Zr₃SSe₅ in P3m1
functional: HSE06+D3(BJ)
V/N: 23.3 Å³/atom

TaV2W2Mo in Amm2
functional: DFT (PBEsol)
V/N: 15.0 Å³/atom

Cs2PdF6 in P-3m1
functional: DFT (PBEsol)
V/N: 18.4 Å³/atom
measured: Cs2PdF6 (Fm-3m): volume 20.25 Å³/atom (diffraction)

Cu2MgSnSSe3 in Cm
functional: HSE06 hybrid DFT
V/N: 23.4 Å³/atom

Pt₂Rh₃Au₄ in Fmm2
functional: BEEF-vdW
V/N: 16.6 Å³/atom

KAuC₂ in P4/mmm
functional: r2SCAN meta-GGA
V/N: 23.5 Å³/atom

In₄AlP₅ in R3m
functional: GFN1-xTB (tight binding)
V/N: 25.4 Å³/atom

Y₂Pt₃CuAl₂ in P3m1
functional: DFT (PBEsol)
V/N: 18.0 Å³/atom

ScTiRh in P4/nmm
functional: BEEF-vdW
V/N: 17.9 Å³/atom

BaSrCdBr₆ in Imm2
functional: DFT (PBEsol)
V/N: 32.1 Å³/atom

Rb2LiIrI5Br in Cm
functional: r2SCAN meta-GGA
V/N: 37.6 Å³/atom

AgAuN4Te2 in P-1
functional: HSE06+D3
V/N: 28.1 Å³/atom

TaVGe in P-62m
functional: r2SCAN meta-GGA
V/N: 15.4 Å³/atom

Sr₂AlVO₆ in Fm3̄m
functional: vdW-DF-cx
V/N: 11.0 Å³/atom

InGa₃Te₃Se in P3m1, (0001)-plane biaxial strain: +1.5%
functional: rVV10
V/N: 32.1 Å³/atom

YGaH₆ in R3̄m
functional: rVV10
V/N: 8.8 Å³/atom

CsWBr₆ in R3̄m, (0001)-plane biaxial strain: +1.5%
functional: HSE06 hybrid DFT
V/N: 38.5 Å³/atom

Mg₂AuCu in P4/mmm
functional: optB88-vdW
V/N: 16.9 Å³/atom

CsYS₂ in R3̄m
functional: r2SCAN meta-GGA
V/N: 29.2 Å³/atom

La₃AlS in Pm3̄m
functional: r2SCAN meta-GGA
V/N: 33.0 Å³/atom

Li₂SrCaBi₂ in P3̄m1
functional: PET-MAD-S 1.6 (machine-learned potential)
V/N: 27.7 Å³/atom

ZrPdGa in P-6m2
functional: SG4
V/N: 16.8 Å³/atom

CaAuLi in Imm2
functional: DFT-LDA
V/N: 20.3 Å³/atom

BaAuO₂ in C2/m
functional: r2SCAN+D3(BJ)-ATM
V/N: 17.9 Å³/atom

PtNiCuAl₃ in P3m1, -2.4% uniaxial strain parallel to [11̄00]
functional: r2SCAN+rVV10
V/N: 12.8 Å³/atom

Ba₂Br₅ in Ibam, (001)-plane biaxial strain: -2.25%
functional: r2SCAN meta-GGA
V/N: 32.0 Å³/atom

AgCuGa4 in P4/mmm
functional: DFT-LDA
V/N: 16.9 Å³/atom

KNaIn₂Si₂ in P4mm
functional: PET-MAD-S 1.6 (machine-learned potential)
V/N: 26.9 Å³/atom

Mg5PdGa in P4/mmm
functional: DFT (PBEsol)
V/N: 19.8 Å³/atom

SnSe in I4/mmm, at 2 GPa
functional: DFT-LDA
V/N: 26.2 Å³/atom
measured: SnSe (Fm-3m) at ambient pressure: volume 27.27 Å³/atom (diffraction)

Ta₃Au₂ in I4/mmm
functional: WC
V/N: 17.3 Å³/atom

CoInSi in P2₁/m, (010)-plane biaxial strain: +1%
functional: r2SCAN+rVV10
V/N: 15.4 Å³/atom